Calculations on Heusler Fe2GaV with DFT-r2SCAN yield a volume of 11.4 Å³/atom.
With DFT-PBEsol, we obtain for ZrCuGe2 (space group P4/nmm) a volume of 16.1 Å³/atom.
Calculations on LaWO4 (space group Cmmm) with DFT-r2SCAN yield a volume of 14.4 Å³/atom.
With Tersoff (force field), we obtain for BeO (space group P42/mnm) (-1% biaxial strain in the (110) plane) a volume of 7.8 Å³/atom. In experiments on unstrained BeO (P42/mnm), the volume is 6.97 Å³/atom (diffraction).
With DFT-r2SCAN, we obtain for Mg2Cd3SSe4 (space group R3m) (under biaxial strain of -1.5% in the (0001) plane) a volume of 26.6 Å³/atom.
With r²SCAN+rVV10, we obtain for Zn2Ga2Sn (space group P-3m1) a volume of 19.4 Å³/atom.
With DFT-HSE06, we obtain for AgCuCdSiTe4 (space group I-4) (-1% biaxial strain in the (110) plane) a volume of 29.5 Å³/atom.
Calculations on TiGeO4 (space group I-4m2) (under biaxial strain of +1% in the (001) plane) with PET-OMAD-S (machine-learned potential) yield a volume of 11.1 Å³/atom.
With SCAN+rVV10, we obtain for Na2ScCl5 (space group P4/mmm) a volume of 28.4 Å³/atom.
Calculations on Mn3PtN antiperovskite with DFT-r2SCAN (remark: not the ground state) yield a volume of 12.6 Å³/atom. As measured, Mn3PtN (Pm-3m) has a volume of 12.53 Å³/atom (diffraction).
With PET-OMat-S (machine-learned potential), we obtain for ZrNb2N (space group P4/nmm) a volume of 15.6 Å³/atom.
With HISS, we obtain for BaCa3Ge8 (space group R32) (under uniaxial strain of -1.5% in the [0001] direction) a volume of 24.4 Å³/atom.
Calculations on BaPbLu4O8 (space group Amm2) (under biaxial strain of +3% in the (001) plane) with CHGNet 0.3.0 (machine-learned potential) yield a volume of 15.4 Å³/atom.
Calculations on ZnAlAsS (space group R3m) with DFT-PBEsol yield a volume of 21.1 Å³/atom.
Calculations on KYSe2 (space group P-3m1) with DFT-PBEsol yield a volume of 28.4 Å³/atom.
Calculations on MgZn4Se3Te2 (space group R3m) (under biaxial strain of +1% in the (0001) plane) with DFT (LDA) yield a volume of 25.2 Å³/atom.